First-principles data

compound  symmetry  case  functional  remark  result  measured
Ta4Li3CsO12  Im-3  -  vdW-DF-cx  -  formation energy -2.88 eV per atom  -
Co3AgNb2  R-3m  -  MACE-MPA-0 (machine-learned potential)  -  elastic constant C44 49.16 GPa; Poisson's ratio (Hill average) 0.365; longitudinal speed of sound in a polycrystal 5.242 km/s; transverse speed of sound in a polycrystal 2.417 km/s; elastic Debye temperature 335.8 K  -
HgCuAgGeSe4  Ama2  under uniaxial strain of -1.2% in the [100] direction  PBEsol  -  density of states within about 0.4 eV of the Fermi level 0.385 states/eV per atom; energy relative to the unstrained cell 0.467 meV/atom; uniaxial stress, positive in tension -0.450 GPa  -
NiCl2  P21/c  -  MN15  -  calculated band gap 4.70 eV  NiCl2 (phase not stated): band gap 4.7 eV (charge-transfer gap)
ZnHg3S4  Amm2  ordered Ima2 structure  LDA+U  -  calculated band gap 0.00 eV  -
C12H6Se6  C2/c  at 4 gigapascals  RS-DDH  -  calculated band gap 1.54 eV  -
SnCuNi4  C2/m  -  PBEsol  -  calculated band gap 0.00 eV  -
Ti4InO3  P63/mmc  on the lattice of Ti4InN3  PBEsol  -  density of states within about 0.4 eV of the Fermi level 0.609 states/eV per atom; shear modulus (Hill average) 82.37 GPa; Young's modulus (Hill average) 216.2 GPa; elastic constant C11 268.5 GPa; elastic constant C12 132.5 GPa; elastic constant C13 163.4 GPa  -
FeNi3  Pmmn  biaxial ε∥ = -3%, (001) plane  AM05  -  spin polarisation near the Fermi level -57.82 %; largest spin moment on one atom 2.658 μB  unstrained FeNi3 (Cu3Au type, Pm-3m): ordered moment 2.99 μB (for Fe, ordered state)
A15 V3Ge  Pm-3n  +3.6% shear strain between [110] and [001]  HISS  -  calculated band gap 0.00 eV  unstrained V3Ge (Pm-3n): band gap 0 eV (a metal, no gap)
Al2Au2SeS3  C2  -  HSE06  -  calculated band gap 2.52 eV  -
V2CSb  P63/mmc  same cell size and shape as Ti2CSb  PET-OMat-S (machine-learned potential)  -  shear modulus (Hill average) 19.90 GPa; Young's modulus (Hill average) 54.34 GPa; elastic constant C11 141.7 GPa; elastic constant C12 67.69 GPa; elastic constant C13 28.60 GPa; elastic constant C33 97.20 GPa  -
In6AlSb7  R3m  +2% uniaxial strain along [0001], other dimensions held  PBEsol+D3  -  energy relative to the unstrained cell 3.578 meV/atom; uniaxial stress, positive in tension 1.685 GPa  -
BiBa2I  P4/mmm  -  PET-OMat-S (machine-learned potential)  -  shear modulus (Hill average) 11.73 GPa; Young's modulus (Hill average) 29.99 GPa; elastic constant C11 34.46 GPa; elastic constant C12 21.28 GPa; elastic constant C13 6.69 GPa; elastic constant C33 66.76 GPa  -
NbTaNa2O6  R3  -  r2SCAN  doubtful  hole mass (harmonic mean over directions) 3.984 m_e  -
Bi2MgO6  P-421m  -  SCAN  -  volume 13.1 Å³ per atom  -
Co2N  P-31m  -  RPA@r2SCAN  -  formation energy 0.24 eV per atom  -
Al8Au  I4/mmm  -  BLYP  -  calculated band gap 0.00 eV  -
MgBH5  C2/c  -  HSE06  -  formation energy -0.16 eV per atom  -
Ti2HfTe6  P-31m  biaxial ε∥ = -2.4%, (0001) plane  r2SCAN+D3(BJ)  -  strain normal to the (0001) plane 2.130 %  -
WV6Si  Pm-3  -  r2SCAN  -  density of states within about 0.2 eV of the Fermi level 0.746 states/eV per atom; shear modulus (Hill average) 83.51 GPa; Young's modulus (Hill average) 221.1 GPa; elastic constant C11 316.1 GPa; elastic constant C12 155.6 GPa; elastic constant C44 85.76 GPa  -
YSc2AlN4  C2/m  -1% biaxial strain in the (010) plane  PBEsol  -  energy relative to the unstrained cell 3.255 meV/atom; mean in-plane stress, positive in tension -4.497 GPa  -
C5H10N2Te2  C2/c  at 6 gigapascals  rVV10  -  volume 8.7 Å³ per atom  -
NiFe2  P-3m1  biaxial ε∥ = -1%, (11-20) plane  PBEsol  -  lattice constant a 3.938 Å; lattice constant c 2.392 Å; density 8.739 g/cm³; mean distance to the nearest neighbour 2.380 Å; shortest distance from Fe to its first shell of neighbours 2.373 Å; longest distance from Fe to its first shell of neighbours 2.442 Å  -
TiZr3O  Pm-3m  -  PBEsol  -  density of states within about 0.2 eV of the Fermi level 0.840 states/eV per atom  -
CoCuCl3  Cmc21  -  rev-vdW-DF2  -  density of states within about 0.2 eV of the Fermi level 0.285 states/eV per atom; spin polarisation near the Fermi level -93.04 %; largest spin moment on one atom 2.336 μB  -
Ga6Te2Se3S  P3m1  -  HSE06+D3(BJ)  -  calculated band gap 1.35 eV  -
FePd5  R32  -  EAM (force field)  -  elastic constant C44 39.95 GPa; Poisson's ratio (Hill average) 0.375; longitudinal speed of sound in a polycrystal 4.825 km/s; transverse speed of sound in a polycrystal 2.155 km/s; elastic Debye temperature 298.1 K  -
Zn6MgS6Se  R3m  at 1 gigapascals  PBEsol  -  hole mass (harmonic mean over directions) 0.418 m_e  -
AlAgSeSO8  C2/m  C2/m atomic arrangement with 100% mixed pairs  r2SCAN  -  electron effective mass 0.59 electron masses  -
Y2Ni2O7  Fd-3m  -  LDA+U  -  calculated band gap 0.54 eV  -
Sn7Ge5Si2  Cm  -  N12  -  calculated band gap 0.00 eV  -